First-principles data

Within r2SCAN, hexagonal ErCuGe (P63/mmc, no. 194) is found to have a density of states within about 0.2 eV of the Fermi energy of 1.918 states/eV per atom, a spin polarization around the Fermi energy of -91.62 % and a maximum spin magnetic moment on a single atom of 2.809 Bohr magnetons. rhombohedral KAgCl3 (R-3c, no. 167) (under biaxial strain of +1.6% in the (0001) plane) was studied in HSE06, where its calculated energy band gap equals 0.0 eV. orthorhombic Ba3Mn2O7 (Imm2, no. 44) was studied in SevenNet-l3i5 (machine-learned potential) (remark: doubtful), where its bulk modulus equals 83 GPa. Within r2SCAN+D3(BJ), ScInSeTe2 (R-3m) is found to have a volume of 28 A^3/atom. orthorhombic Ba3GeO (Pnma, no. 62) (shear strain of +3.6% between the [001] and [100] directions) was studied in HSE06, where its calculated energy band gap equals 0.6 eV. As measured, unstrained Ba3GeO (orthorhombic inverse perovskite, Pnma) has a band gap of 0.58 eV (ceramic, 300 K, diffuse reflectance). tetragonal Ba2MgS2Br2 (I4/mmm, no. 139) (under biaxial strain of +1.2% in the (001) plane) was studied in r2SCAN, where its energy relative to the unstrained structure equals 2.124 meV/atom and its average in-plane stress (σ_xx + σ_yy)/2 (tensile > 0) equals 1.005 GPa. Within DD-r2SCANH, 4H-SnS2 (+2% axial strain along [11-20] at fixed cross-section) is found to have a calculated energy band gap of 2.4 eV. In the lab, unstrained SnS2 (4-layer polytype, P63mc) shows a band gap of 2.22 eV (optical absorption). Within r2SCAN, Rb2CdPbTe4 (I-42m) is found to have a length of lattice vector a of 8.964 angstrom, a lattice parameter c of 7.522 angstrom, a theoretical density of 5.500 g/cm³ and an average nearest-neighbor distance of 3.101 angstrom. hexagonal FeCoSi (P63/mmc, no. 194) was studied in r2SCAN, where its net spin moment equals 1.1 Bohr magnetons per atom. orthorhombic-I HfO2 (Pbca) was studied in HSE06, where its calculated energy band gap equals 5.9 eV. As measured, HfO2 (monoclinic, P21/c) has a band gap of 5.7 eV. orthorhombic Cd2MgS2Se (Imm2, no. 44) was studied in PET-MAD-S 1.6 (machine-learned potential), where its volume equals 26 A^3/atom. Within r2SCAN, BaPb3 (R-3m) (+0.75% uniaxial strain along [0001]) is found to have a density of states within about 0.4 eV of the Fermi energy of 0.478 states/eV per atom and a tension-positive uniaxial stress of 0.404 GPa.